Comparing methods with experiment: volume

PtSn(NH3)4Cl6 (Cmce)
- calculated, r2SCAN+rVV10: 13.75 Å³/atom
- experiment: 14.23 Å³/atom (295 K, diffraction)

CaMg2Sb2 (P-3m1)
- calculated, PBE: 28.87 Å³/atom
- calculated, r2SCAN: 28.51 Å³/atom
- calculated, LDA: 26.94 Å³/atom
- experiment: 28.51 Å³/atom (diffraction)

cubic double perovskite NaBa2OsO6
- calculated, PBE: 14.63 Å³/atom
- calculated, r2SCAN: 14.18 Å³/atom
- calculated, HSE06: 14.23 Å³/atom
- experiment: 14.23 Å³/atom (diffraction)

C8F8 (I41/a)
- calculated, r2SCAN+rVV10: 11.79 Å³/atom
- experiment: 12.62 Å³/atom (125 K, diffraction)

Gd2Co2Al (Immm)
- calculated, r2SCAN: 19.21 Å³/atom
- experiment: 19.27 Å³/atom (diffraction)

Cs2Bi8Se13 (P21/m)
- calculated, r2SCAN+rVV10: 31.15 Å³/atom
- experiment: 30.72 Å³/atom (diffraction)

KCu4MgV3O13 (P21/m)
- calculated, r2SCAN+U: 12.04 Å³/atom
- calculated, r2SCAN: 11.97 Å³/atom
- experiment: 12.12 Å³/atom (diffraction)

cubic ReO3
- calculated, r2SCAN: 13.15 Å³/atom
- calculated, PBE: 13.45 Å³/atom
- calculated, HSE06: 12.95 Å³/atom
- experiment: 13.02 Å³/atom (diffraction)

TbCu(SO4)(OH)3 (Pnma)
- calculated, r2SCAN: 10.58 Å³/atom
- calculated, r2SCAN+U: 10.59 Å³/atom
- experiment: 10.64 Å³/atom (223 K, diffraction)

K2Ge2Se5 (P21/c)
- calculated, vdW-DF-C09: 30.91 Å³/atom
- calculated, PBEsol: 31.62 Å³/atom
- calculated, HSE06: 33.69 Å³/atom
- experiment: 31.09 Å³/atom (100 K, diffraction)

TiCl3 (C2/c)
- calculated, rVV10: 22.88 Å³/atom
- calculated, r2SCAN+D3(BJ): 22.7 Å³/atom
- calculated, r2SCAN+U+rVV10: 24.1 Å³/atom
- experiment: 23.45 Å³/atom (diffraction)

Cs2CdGe3S8 (P212121)
- calculated, PBEsol: 28.61 Å³/atom
- calculated, HSE06: 31.5 Å³/atom
- calculated, PBE: 32.02 Å³/atom
- experiment: 28.32 Å³/atom (293 K, diffraction)

ZrSiS (P4/nmm)
- calculated, r2SCAN: 17.1 Å³/atom
- calculated, PBE: 17.13 Å³/atom
- calculated, PBE0: 16.81 Å³/atom
- experiment: 16.86 Å³/atom (diffraction)
- experiment: 16.95 Å³/atom (diffraction)

CaFe2(PO4)2(OH) (Pbam)
- calculated, r2SCAN+U: 11.06 Å³/atom
- experiment: 10.98 Å³/atom (diffraction)

CrB-type ZrSi
- calculated, PBE: 17.71 Å³/atom
- calculated, r2SCAN: 17.62 Å³/atom
- calculated, HSE06: 17.44 Å³/atom
- experiment: 17.49 Å³/atom (diffraction)

rhombohedral CuTi2S4
- calculated, r2SCAN: 17.64 Å³/atom
- experiment: 17.72 Å³/atom (293 K, diffraction)